With GGA-PBE, we obtain for Te2MoO9 [Cmmm] a volume per atom of 15.0 Å³/atom.

With GGA-PBE, we obtain for BaPbAl4Te8 [P422] (+1.5% biaxial strain in the (001) plane) a (001) out-of-plane strain of -0.658 %.

Calculations on PtNi2CoAl2 [P4mm] with GGA-PBE (remark: doubtful) yield a unit-cell edge length c of 9.088 Å.

With r²SCAN, we obtain for ZnTlInO4 [R3m] a CBM effective mass of 0.12 m0.

Calculations on Ba2HfTiSe6 [Pmm2] with PW91 yield a calculated band gap of 0.00 eV.

Calculations on PbSb2O6-type calcium metaantimonate [P-31m] with HSE06@PBE yield a calculated band gap of 4.64 eV. In experiments on CaSb2O6 (P-31m), the band gap is 3.6 eV (layered structure).

With MACE-MPA-0 (machine-learned potential), we obtain for Ni2CuAl3 [P4mm] a lowest zone-centre optic mode frequency (negative when imaginary) of 126.9 cm^-1.

Calculations on Cu2MnPbTe4 [I-42m] (at 4 GPa) with DFT-LDA yield a density of electronic states g(E) within roughly 0.2 eV on either side of the Fermi level of 0.357 states/eV per atom, a spin polarisation in the vicinity of the Fermi level of 41.55 % and a highest spin magnetic moment among all atomic sites of 3.224 μB.

With GGA-PBE, we obtain for ordered LiAlSi0.5Ge1.5O6 [P1] a CBM effective mass of 0.44 m0.

Calculations on Pd6AlBBi [P-6] (-1.2% uniaxial strain along [0001]) with r²SCAN yield a volume per atom of 15.0 Å³/atom.

Calculations on Cu2BrI [R3m] with GGA-PBEsol (remark: doubtful) yield an ε(0) of 8.6.

Calculations on LaBiFe2O6 [R3] with SevenNet-0 (machine-learned potential) yield a volume per atom of 12.7 Å³/atom.

Calculations on orthorhombic InS [Pnnm] (at 1 GPa) with r²SCAN yield a calculated lowest direct bandgap of 1.897 eV. Experimentally, InS (orthorhombic, Pnnm) at ambient pressure has a smallest direct gap of 2.58 eV (single crystal, 10 K, optical absorption).

Calculations on NbWMo2S8 [P3m1] with DFT-LDA (remark: doubtful: it includes the strain energy of another functional's geometry) yield an enthalpy of formation of -1.10 eV/atom.

Calculations on SnGeC14 [P-4m2] with GGA-PBE yield a directionally averaged hole effective mass (harmonic mean) of 0.371 m0.

Calculations on indium gallium zinc oxide [R3m] (+1.5% biaxial strain in the (0001) plane, other dimensions held) with GGA-PBE yield an average nearest-neighbour interatomic distance of 2.027 Å, a shortest In–neighbor distance in the first coordination shell of 2.237 Å and a maximum distance from In to its first-shell neighbors of 2.243 Å.

Calculations on ordered Hf0.5Zr0.5S2 [P4/nbm] with GGA-PBE (remark: doubtful) yield a directionally averaged hole effective mass (harmonic mean) of 0.343 m0.

Calculations on NiAl7 [Cmmm] (-2% uniaxial strain along [100]) with GGA-PBE yield a calculated band gap of 0.00 eV.

With Tersoff (force field), we obtain for ordered Ge0.375Si0.625 [Pmm2] (+4.5% biaxial strain in the (001) plane) (remark: without LO-TO splitting) an ω_max(Γ) of 477 cm^-1.

With GGA-PBEsol, we obtain for B20 MnSi [P213] a total magnetic moment per atom of 0.46 Bohr magnetons per atom. In the lab, it shows a saturation moment per atom of 0.2 μB (below Curie temperature).

Calculations on Li2TaNbO6 [C2] (-1% biaxial strain in the (100) plane) with HSE06@PBE yield a calculated band gap of 5.62 eV.

Calculations on In4Al2P3As3 [P3m1] with SevenNet-l3i5 (machine-learned potential) yield an elastic tensor component C44 of 25.58 GPa, a ν_VRH of 0.284, an empirical Vickers hardness estimate of 4.519 GPa, a longitudinal sound velocity vl (polycrystalline) of 4.739 km/s, a transverse elastic wave velocity in the polycrystal of 2.603 km/s and a Debye temperature from elastic constants of 291.5 K.

Calculations on NiBi2PbO6 [R3] with r²SCAN (remark: doubtful) yield a directionally averaged hole effective mass (harmonic mean) of 3.917 m0.

With GGA-PBEsol, we obtain for In2O [Pn-3m] an average nearest-neighbour interatomic distance of 2.177 Å, a cell parameter a of 5.028 Å and an avg. NN distance at the In site (2 neighbors) of 2.177 Å.

Calculations on HfSiO4 [C2/m] with SevenNet-0 (machine-learned potential) (remark: without LO-TO splitting) yield an ω_max(Γ) of 1024 cm^-1. When HfSiO4 (I41/amd) is measured, the highest zone-centre phonon is 1018 cm⁻¹ (Raman spectroscopy).

Calculations on chalcopyrite magnesium germanium diphosphide (on the lattice of MgSiP2) with HSE06@PBE yield a calculated band gap of 1.85 eV. Experiment gives unstrained MgGeP2 (sphalerite, F-43m) a band gap of 2.0 eV.

Calculations on rocksalt scandium monobismuthide (-0.5% uniaxial strain along [111]) with GGA-PBEsol yield a cell parameter a of 5.938 Å, a ρ of 8.058 g/cc, an average nearest-neighbour interatomic distance of 2.969 Å, a shortest Bi–neighbor distance in the first coordination shell of 2.969 Å, a maximum distance from Bi to its first-shell neighbors of 2.969 Å and an average lateral strain of 0.172 %. When unstrained ScBi (NaCl type, Fm-3m) is measured, a = 5.954 Å (X-ray diffraction).

With r²SCAN, we obtain for hcp Ag [P63/mmc] (remark: without LO-TO splitting) an ω_max(Γ) of 167 cm^-1.

With r²SCAN, we obtain for Cd3Se2Te [P3m1] (+1% biaxial strain in the (0001) plane) a lowest zone-centre optic mode frequency (negative when imaginary) of 28.07 cm^-1.

Calculations on TiPtS4 [P2/m] with PET-OMAD-S+D3(BJ) (machine-learned potential) yield a volume per atom of 16.9 Å³/atom.

With GGA-PBE, we obtain for wurtzite InN [P63mc] (remark: without LO-TO splitting) an ω_max(Γ) of 545 cm^-1. When InN (F-43m) is measured, the highest zone-centre phonon is 457 cm⁻¹ (film, Raman scattering).

Calculations on SnSi11 [Pmm2] with GFN1-xTB (tight binding) (remark: doubtful: the gap is so narrow that the bands may be crossed or inverted) yield a calculated lowest direct bandgap of 0.396 eV.